When the (100) surface of ZrS2 in Pca21 (6.4 Å film) is calculated with LDA, the ionization potential is 4.7 eV. In the lab, ZrS2 (P-3m1) shows an ionisation energy of 6.9 eV (single crystal, (001) face, photoemission threshold).
We ran PBEsol on a (111) film of CeAl3 (about 10 Å thick, with Y for the outermost Ce) and found that its average nearest-neighbour interatomic distance is 2.910 Å, its distance between the outermost atomic planes is 7.356 Å and its substituent–host nearest-neighbor distance in the film is 3.014 Å.
When ordered Sn0.5Si0.5O2 (010) in #65 (6.4 Å thick) is calculated with PET-OMAD-S+D3(BJ) (machine-learned potential), the surface formation energy is 1.4 J/m^2.
When 2H-Ge (11-20) (10.0 Å layer with hydrogen surface passivation) is calculated with PBEsol, the computed band-gap energy is 1.1 eV.
We ran PBEsol on TiAg4S4 (100) in #121 (8.8 Å thick) and found that its electron affinity (EA) is 4.8 eV.
When Cd3Sc (0001) in #194 (4.9 Å thick) is calculated with PBE, the average nearest-neighbour interatomic distance is 2.991 Å, the extent of the slab's atomic coordinates along the surface normal is 2.959 Å and the minimum atomic pair distance r_min is 2.991 Å.
When ZnGeN2 (11-20) in #160 (8.1 Å thick) is calculated with PBE, the surface formation energy is 1.1 J/m^2.
We ran PET-OMAD-S (machine-learned potential) on ordered K0.25Na0.75InTe2 in #89 and found that its formation enthalpy is -0.6 eV/atom.
When orthorhombic MgSiN2 (100) (13.3 Å thick) is calculated with SevenNet-l3i5 (machine-learned potential), the surface formation energy is 1.9 J/m^2.
When ordered Ge0.5Si0.5O2 (110) in #20 (5.0 Å thick) is calculated with PBE0@PBE, the electron affinity (EA) is 3.0 eV.
When ordered ZnSn0.5Ge0.5S3 in #146 is calculated with PBE+D3(BJ) (remark: doubtful: the gap is so narrow that the bands may be inverted), the me* is 0.13 m0.
When the (11-20) surface of MnNiSeTe in P3m1 (7.8 Å film) is calculated with r2SCAN (remark: doubtful), the density of states within about 0.2 eV of the Fermi energy is 0.328 states/eV per atom, the spin polarization near the Fermi level is 69.24 % and the largest on-site spin moment is 4.144 μB.
We ran MACE-MPA-0 (machine-learned potential) on Ga3PAsSb in #44 and found that its Voigt–Reuss–Hill shear modulus is 32.09 GPa and its Young's modulus (Voigt–Reuss–Hill average) is 81.80 GPa.
We ran PBEsol on the (110) surface of ZnTe in F-43m (6.6 Å film) and found that its computed direct gap Eg,dir is 1.742 eV. Experimentally, bulk ZnTe (F-43m) has a band gap of 2.26 eV (bulk).
We ran WC on a Hf atom occupying a La lattice site in LiLaOS in #129 (25% Hf doping) (remark: doubtful) and found that its total magnetization of the cell is 0.123 μB and its largest on-site spin moment is 0.063 μB.
When the (100) surface of HfTiO4 in Pmn21 (3.9 Å film) is calculated with HSEsol, the ionization potential is 8.7 eV.
When FeNi in #166 is calculated with PBEsol, the magnetization M is 1.5 Bohr magnetons per atom. When Fe0.5Ni0.5 (alloy, Fm-3m) is measured, the saturation moment per atom is 1.69 μB (experimental value quoted from Swartzendruber et al.).
We ran PBE on Ta2ZrC3 (010) in #71 (6.8 Å thick) and found that its density of states within about 0.2 eV of the Fermi energy is 0.215 states/eV per atom.
When Ru5NbTi4 in #83 is calculated with MACE-MPA-0 (machine-learned potential), the c44 is 75.18 GPa.
We ran PBEsol on zinc-blende Sn0.5Si0.5 and found that its Voigt–Reuss–Hill shear modulus is 38.23 GPa, its Young's modulus (Voigt–Reuss–Hill average) is 94.96 GPa, its enthalpy of mixing ΔH_mix with respect to pure Fd-3m silicon and Fd-3m tin is 139.8 meV per atom, its ν_VRH is 0.242, its polycrystalline longitudinal elastic wave velocity vl is 4.985 km/s and its transverse sound velocity vt of the polycrystalline aggregate is 2.909 km/s.
We ran r2SCAN on AlIn2Sb3 (100) in #119 (4.6 Å thick) and found that its surface formation energy is 0.4 J/m^2.
We ran PET-MAD-S 1.6 (machine-learned potential) on Ni2KSe2 (100) in #139 (7.8 Å thick) and found that its surface formation energy is 0.3 J/m^2.
When a neutral Si-site vacancy (site 1 of 5) in ordered Ge0.125Si0.875 in #38 (Si-rich case, periodic cell with 32 atoms) is calculated with PBEsol (remark: doubtful), the energy of formation is 2.8 eV.
We ran PBE on ordered TiSi0.5Ge1.5 (100) in #5 (4.3 Å thick) and found that its average nearest-neighbour interatomic distance is 2.577 Å, its extent of the slab's atomic coordinates along the surface normal is 3.026 Å and its minimum atomic pair distance r_min is 2.565 Å.